Crystal & Symmetry & System & Method & Result & measured \\
\hline
lepidocrocite (iron oxyhydroxide) & #36 & - & r²SCAN+U & degree of spin polarisation of a current flowing in the best direction 0.0 %; max. AM spin splitting 0.00 eV; average altermagnetic spin splitting 0.000 eV; energy of the lowest non-altermagnetic order relative to the lowest altermagnetic order -96.1 meV per magnetic atom & - \\
BaTi2O5 (barium dititanate) & #5 & - & DFT (r2SCAN) & cell volume per atom 13 A^3/atom & volume 12.70 Å³/atom (293 K, diffraction) \\
calcium yttrium boride CaYB8 & #65 & - & DFT (r2SCAN) & ΔEf -0.6 eV/atom & - \\
Mn2HfSn & Fm-3m & - & DFT (r2SCAN) & ΔEf -0.1 eV/atom & - \\
potassium indium bromide K3InBr4 & #160 & - & hybrid DFT (HSE06) & calculated band gap Eg 2.7 eV & - \\
nickel palladium selenide Ni2PdSe2 & #139 & - & PBEsol+DMFT at 600 K with a fixed double counting & minimum of the magnetic-ion character at the VBM and at the CBM (DMFT, 0 if gapless or if the gap is set by a wide band) 0.0 % & - \\
ScB (scandium monoboride) & #166 & - & DFT-PBE & ΔEf -0.6 eV/atom & - \\
La5Si3 & I4/mcm & - & DFT-PBE & cell volume per atom 28 A^3/atom & volume 28.05 Å³/atom (diffraction) \\
europium niobium oxide EuNb4O6 & #123 & - & DFT (r2SCAN) & calculated band gap Eg 0.0 eV & - \\
gold iridium oxide Au4IrO4 & #12 & - & DFT (r2SCAN) & density 12.77 g/cm³; E_compound − E_competing phases 444 meV per atom; cohesive energy (E_coh) 3.50 eV/atom; DOS at the Fermi level 0.27 per eV per atom & - \\
sodium tin arsenide NaSnAs & #186 & - & DFT (r2SCAN) & magnetic moment per atom 0.0 Bohr magnetons per atom & - \\
actinium magnesium antimonide Ac2MgSb4 & #6 & - & r²SCAN+rVV10 & magnetic moment per atom 0.0 Bohr magnetons per atom & - \\
vacancy-ordered double perovskite rubidium hexabromoplatinate & - & - & DFT (r2SCAN) & density 4.82 g/cm³; E_compound − E_competing phases -123 meV per atom; cohesive energy (E_coh) 2.88 eV/atom & - \\
CaGaSn intermetallic & #156 & - & r²SCAN+rVV10 & magnetic moment per atom 0.0 Bohr magnetons per atom & - \\
barium strontium tin nitride BaSrSn2N4 & #82 & - & DFT (r2SCAN) & ΔEf -0.5 eV/atom & - \\
rubidium iridium fluoride RbIrF7 & #146 & - & DFT (r2SCAN) & calculated band gap Eg 0.1 eV & - \\
SrWO4 (strontium tungstate) & #141 & - & DFT (r2SCAN) & electronic part of the relative permittivity at the r²SCAN level 2.92 & - \\
HgPt2O4 & I41/a & no spin & r²SCAN+D4 & cell volume per atom 13 A^3/atom & - \\
CrMoO3F3 & R3 & - & r²SCAN+U & calculated lowest direct bandgap 2.59 eV & - \\
LiZnPS4 (lithium zinc thiophosphate) & #82 & - & DFT-PBE & magnetic moment per atom 0.0 Bohr magnetons per atom & - \\
NbSeBr & #12 & - & hybrid DFT (HSE06) & calculated band gap Eg 0.0 eV & - \\
Lu2Hf2O7 (lutetium hafnate) & #1 & - & hybrid DFT (HSE06) & ΔEf -3.6 eV/atom & - \\
rubidium chromium hydride RbCrH4 & #12 & - & r²SCAN+rVV10 & density 2.62 g/cm³; cohesive energy (E_coh) 2.46 eV/atom & - \\
holmium gold antimonide Ho3Au3Sb4 & #220 & - & DFT-PBE & cell volume per atom 24 A^3/atom & - \\
CoN (cobalt mononitride) & #216 & - & DFT (r2SCAN) & ΔEf 0.1 eV/atom & - \\
thallium thulium telluride TlTmTe2 & #194 & - & r²SCAN+rVV10 & cell volume per atom 34 A^3/atom & - \\
manganese iron phosphide MnFeP & #6 & - & DFT (r2SCAN) & cell volume per atom 12 A^3/atom & - \\
calcium zinc nitride CaZn2N2 & #194 & - & DFT (r2SCAN) & electronic part of the relative permittivity at the r²SCAN level 7.13 & - \\
YCo3Zn2 & P6/mmm & wavelength: 633, thickness: 10 & DFT (r2SCAN) & CIELAB b* 4; C*ab 4; flat-surface absorptance averaged over the solar spectrum 39 %; daylight transmittance at a film thickness of 10 nm 26 %; hyperbolic bandwidth 0.00 eV; variation of reflectance R with polarisation at 633 nm 6 points & - \\
potassium silver chromium oxide K2Ag4Cr3O12 & #1 & - & r²SCAN+U & ΔEf -1.4 eV/atom & - \\
magnesium osmium nitride Mg2OsN4 & #122 & - & DFT (r2SCAN) & ΔEf -0.3 eV/atom & - \\
barium titanium oxide Ba4Ti2O7 & #12 & - & DFT (r2SCAN) & density 5.79 g/cm³; E_compound − E_competing phases 45 meV per atom; cohesive energy (E_coh) 5.93 eV/atom; DOS at the Fermi level 0.13 per eV per atom & - \\